Formula & Symmetry & Case & Theory & Remark & Result & experimental value \\
\hline
HfNb3WC5 & R3m & -0.5% biaxial strain in the (0001) plane & DFT (PBEsol) & - & lattice constant a 3.137 Å; lattice constant c 38.65 Å; density 10.60 g/cm³; mean distance to the nearest neighbour 2.209 Å; shortest distance from C to its first shell of neighbours 2.165 Å; longest distance from C to its first shell of neighbours 2.272 Å & - \\
wurtzite gallium arsenide & P6₃mc & - & GFN1-xTB (tight binding) & - & volume 24.1 Å³ per atom & GaAs (F-43m): volume = 22.59 Å³/atom (diffraction) \\
monoclinic ordered PtGe₀.₂₅Si₀.₇₅ & Pm & - & DFT (r2SCAN) & - & lattice constant a 5.669 Å; lattice constant b 3.624 Å; lattice constant c 6.014 Å; density 12.60 g/cm³; mean distance to the nearest neighbour 2.427 Å; β of the conventional cell 90.16 ° & - \\
trigonal Cd₆SeS₂Te₃ & P31m & - & DFT (PBEsol) & - & lowest optical phonon at the zone centre (negative if imaginary) 28.78 cm⁻¹ & - \\
monoclinic lithium hafnate & C2/m & ε_biax = +2% in the (001) plane & HSE06@PBE & - & theoretical smallest direct gap 6.570 eV & - \\
GeSi3C4 & Cm & - & GFN1-xTB (tight binding) & - & theoretical smallest direct gap 3.220 eV & - \\
trigonal ordered Bi₂Se₀.₇₅Te₀.₂₅ & P3m1 & - & PBE+D3(BJ) & - & density of states within about 0.4 eV of the Fermi level 0.475 states/eV per atom & - \\
2H-silicon carbide & P6₃mc & - & DFT (r2SCAN) & - & lowest optical phonon at the zone centre (negative if imaginary) 271.4 cm⁻¹ & - \\
tetragonal MnFeNi₆ intermetallic & P4/mmm & ε_biax = +2.4% in the (110) plane & MEAM (force field) & - & energy relative to the unstrained cell 12.98 meV/atom; mean in-plane stress, positive in tension 7.465 GPa & - \\
orthorhombic Fe₂Co₂PtNi₃ intermetallic & Pmm2 & under uniaxial strain of -0.8% in the [100] direction & DFT (PBE) & - & lattice constant a 3.601 Å; lattice constant b 3.644 Å; lattice constant c 7.201 Å; density 10.56 g/cm³; mean distance to the nearest neighbour 2.509 Å; shortest distance from Pt to its first shell of neighbours 2.561 Å & - \\
GeS & - & sheet & DFT (PBE) & - & electron affinity 3.35 eV & - \\
tetragonal strontium hafnium ruthenium silicide (SrHfRu₂Si₂) & P4mm & - & DFT (PBE) & - & density of states within about 0.2 eV of the Fermi level 0.680 states/eV per atom & - \\
GeSi2O6 & C222 & -0.75% uniaxial strain along [001] & HSE06@PBE & - & theoretical smallest direct gap 6.626 eV & - \\
orthorhombic AgInBi intermetallic & Imm2 & [010] axis strained by +2%, remaining dimensions unchanged & PBE+D3(BJ) & - & density of states within about 0.2 eV of the Fermi level 0.433 states/eV per atom; mean Fermi velocity 9.149 10⁵ m/s; uniaxial stress, positive in tension 1.311 GPa & - \\
trigonal Pt₂ZrSeTe₅ & P3m1 & - & PBE+D3(BJ) & - & energy of formation -0.61 eV per atom & - \\
C15 yttrium dialuminide & - & in the unit cell of CaAl₂ & RPBE & - & density of states within about 0.2 eV of the Fermi level 0.590 states/eV per atom & - \\
wurtzite Si₀.₅Ge₀.₅ & - & under uniaxial strain of +2% in the [11̄00] direction & GFN1-xTB (tight binding) & - & energy relative to the unstrained cell 3.061 meV/atom; uniaxial stress, positive in tension 2.105 GPa & - \\
KLiTa2O6 & R3 & - & HSE06@PBE & - & theoretical band gap 4.67 eV & - \\
monoclinic ordered Sn₀.₅Si₀.₅O₂ & P2₁/c & under uniaxial strain of +2% in the [100] direction & TPSS & - & theoretical smallest direct gap 2.052 eV & - \\
orthorhombic Nb₄CP₃ & Pmmm & - & WC & - & density of states within about 0.2 eV of the Fermi level 0.574 states/eV per atom & - \\
wurtzite aluminum antimonide & P6₃mc & - & PET-MAD-S 1.6 (machine-learned potential) & - & energy of formation -0.26 eV per atom & AlSb (cubic, F-43m): formation enthalpy = -50.2 kJ/mol (298 K) \\
tetragonal barium zirconium titanium oxide (Ba₃Zr₂TiO₉) & P4/mmm & [110] axis strained by +1%, remaining dimensions unchanged & DFT (r2SCAN) & - & energy relative to the unstrained cell 1.084 meV/atom; uniaxial stress, positive in tension 2.968 GPa & - \\
rhombohedral ordered MgGe₀.₅Sn₀.₅O₃ & R3 & - & SevenNet-0+D3(BJ) (machine-learned potential) & - & bulk modulus 158 GPa & - \\
YGaAl2N4 & C2/m & -1% uniaxial strain along [100] & LAK & doubtful: it relaxed to a cell whose proportions differ from the given one's by over 8% & theoretical band gap 2.44 eV & - \\